Simulation summary

crystal & space group & case & method & result & observed \\
\hline
ordered WS1.25Se0.75 & Pm & +1% (001) biaxial strain & PBE+D3(BJ) & computed smallest valence-to-conduction band gap at the same k-point 1.285 eV & - \\
RuBiCl & P3m1 & using the NbBiCl cell parameters & rev-vdW-DF2 & mean nearest-neighbor separation 2.609 Å; mean Ru-site bond distance (CN = 3) 2.503 Å & - \\
theta-Al2O3 & - & - & PBE & cell volume per atom 9.7 Å³ per atom & volume = 9.37 Å³/atom (diffraction) \\
Ba2ZrSnO6 & P4/mmm & -2.4% biaxial strain in the (110) plane & SevenNet-0 (machine-learned potential) & cell volume per atom 14.6 Å³ per atom & - \\